Calculated properties

Q: What does Hartree-Fock give for SiO2 (C2/m)?
A: The calculated widest gap near the Fermi level is 14.83 eV and the calculated gap between filled and empty levels is 14.83 eV.
In the lab, SiO2 (phase not stated) shows a band gap of 9.0 eV (indirect).

Q: What does GW (G0W0@r2SCAN) give for beta-Si3N4?
A: The calculated widest gap near the Fermi level is 6.106 eV and the calculated gap between filled and empty levels is 6.106 eV.
In the lab, Si3N4 (amorphous) shows a band gap of 5.0 eV (298 K).

Task: estimate the r²SCAN result for Bi_Pb (next to 5 S and 1 Se) in Pb4S3Se (Fmm2) (1 out of 16).
Answer: calculated widest gap near the Fermi level 0.414 eV and calculated gap between filled and empty levels 0.000 eV

Q: What does r2SCAN0 give for orthorhombic antiperovskite Sr3SiO?
A: The calculated widest gap near the Fermi level is 1.501 eV and the calculated gap between filled and empty levels is 1.501 eV.
In the lab, it shows an optical gap of 0.84 eV (from a Tauc plot for a direct gap, at room temperature, by diffuse reflectance, on a pressed powder).